Computed values

hexagonal AgCuRb2Te2 [P-6m2] by hybrid DFT (HSE06) → electron effective mass 0.14 mₑ
orthorhombic La3S7Ta [Cmcm] by TASK → calculated Eg^dir 1.863 eV
CdGeBr4 [C2/m] by rev-vdW-DF2 → GH 9.16 GPa, E_VRH 23.64 GPa, Poisson's ratio (Hill) 0.291
B19 AuTi [Pmma] by EAM (force field) → average volume per atom 17.9 Å³/atom; vs experiment: AuTi (Pm-3m): volume 17.23 Å³/atom (diffraction)
orthorhombic Al3As4B2Sb [Imm2] by PET-OMat-S (machine-learned potential) (remark: without LO-TO splitting) → maximum zone-center phonon frequency (no LO-TO splitting) 567 cm⁻¹
orthorhombic Cu3Ni3Sn2 [Pmmm] by PET-OMat-S (machine-learned potential) (remark: without LO-TO splitting) → maximum zone-center phonon frequency (no LO-TO splitting) 221 cm⁻¹
monoclinic MnSe3V [P2_1/m] by optB86b-vdW → magnetic moment per atom 0.00 μ_B/atom
orthorhombic BrClH4Hg2N2 [Pmm2], +1.2% biaxial strain in the (001) plane by DD-r2SCANH → calculated Eg^dir 4.569 eV
orthorhombic molybdenum hemicarbide, +1.5% biaxial strain in the (100) plane, other dimensions held by HISS → calculated E_gap 0.00 eV; vs experiment: unstrained Mo2C (Pbcn): band gap 0 eV (a metal, no gap)
tetragonal BMg2N3Zn [I4/mmm] by DFT (LDA) → N(E) within ~0.4 eV of EF 0.120 states/eV per atom
tetragonal Ag2Ta6TiV3 [I4mm] by MACE-MPA-0 (machine-learned potential) (remark: doubtful: it relaxed to a cell whose proportions differ from the given one's by over 8%) → bulk modulus B0 139 GPa
hexagonal RbSe4TlY2 [P-6m2], +2% biaxial strain in the (11-20) plane by SG4 → mh* (harmonic average over directions) 0.574 mₑ, strain energy 5.440 meV atom⁻¹, mean in-plane normal stress in the tension-positive convention 1.537 GPa
orthorhombic tricarbon disulfide [Cmce] by B1WC → calculated Eg^dir 2.777 eV
In4AlN3Sb2 [Imm2] by DFT (r2SCAN) → N(E) within ~0.2 eV of EF 0.166 states/eV per atom
tetragonal AgBa2O6Sb [I4/m] by hybrid DFT (HSE06) → a 5.584 angstrom, lattice constant c 9.305 angstrom, density 6.870 g/cm³, average nearest-neighbor distance 2.141 angstrom, shortest Ag–neighbor distance in the first coordination shell 2.003 angstrom, first-shell Ag bond distance (max.) 2.003 angstrom
CsGaSe3 [Cc] by hybrid DFT (HSE06) → calculated Eg^dir 2.896 eV; vs experiment: CsGaSe3 (monoclinic, one-dimensional chains with diselenide units, P21/c): band gap 2.17 eV (powder, UV/vis diffuse reflectance)
tetragonal HfN2OTi [I4mm] by DFT (r2SCAN) → average volume per atom 15.7 Å³/atom
UZr2O6 [C2/m] by DFT-PBEsol → heat of formation -3.35 eV atom⁻¹
hexagonal Pt2SnU [P6_3/mmc], +2.4% biaxial strain in the (0001) plane by DFT (r2SCAN) (remark: doubtful: the cell isn't fully relaxed) → N(E) within ~0.2 eV of EF 1.564 states/eV per atom, degree of spin polarisation around EF 50.25 %, largest single-site spin moment (m_max) 1.949 Bohr magnetons, strain energy 53.18 meV atom⁻¹, mean in-plane normal stress in the tension-positive convention 4.041 GPa
AgCr4MnSe8 [F-43m], -0.8% biaxial strain in the (001) plane by v2-sregTM → calculated E_gap 0.00 eV
trigonal O9Sr3Ta2Ti [P-3m1] by hybrid DFT (HSE06) → average volume per atom 12.7 Å³/atom
orthorhombic cobalt phosphosulphide [Pca2_1] by hybrid DFT (HSE06) → average volume per atom 13.0 Å³/atom
PbSn2HgTe4 [Imma], Imma order with 62% unlike pairs by SOGGA (remark: doubtful: it includes the strain energy of another functional's geometry) → relative energy E_rel (reference: P2/m ordering) 2.426 meV atom⁻¹
tetragonal CaIn2Ir2 [I4/mmm] by hybrid DFT (HSE06) → calculated E_gap 0.00 eV
tetragonal Al3Co4 [I4/mmm] by PET-OMat-S (machine-learned potential) (remark: without LO-TO splitting) → maximum zone-center phonon frequency (no LO-TO splitting) 359 cm⁻¹
monoclinic MoPdTe4 [P2_1/c] by DFT-PBEsol → lowest optical phonon frequency at Γ (imaginary shown as negative) 61.24 cm⁻¹
orthorhombic BaCdPd2 [Pmmn], on the lattice of BaPd2Ga by DFT (r2SCAN) → average nearest-neighbor distance 2.805 angstrom, avg. NN distance at the Cd site (6 neighbors) 2.689 angstrom
tetragonal AlTa2V3 [P4/mmm] by DFT (r2SCAN) → average volume per atom 15.2 Å³/atom
trigonal InSiTe3 [P-31m], -0.5% biaxial strain in the (0001) plane by HSE06+D3 → a 7.014 angstrom, lattice constant c 7.322 angstrom, density 5.596 g/cm³, average nearest-neighbor distance 2.557 angstrom, shortest Te–neighbor distance in the first coordination shell 2.497 angstrom, first-shell Te bond distance (max.) 2.497 angstrom
Hf2AlSi2 [Immm] by PET-OMat-S (machine-learned potential) → bulk modulus B0 138 GPa
monoclinic Na3Nb2S11 [C2/c] by PET-OMAD-S (machine-learned potential) (remark: without LO-TO splitting) → maximum zone-center phonon frequency (no LO-TO splitting) 510 cm⁻¹
Pt6CuSb [I4/mmm] by rev-vdW-DF2 → N(E) within ~0.4 eV of EF 0.754 states/eV per atom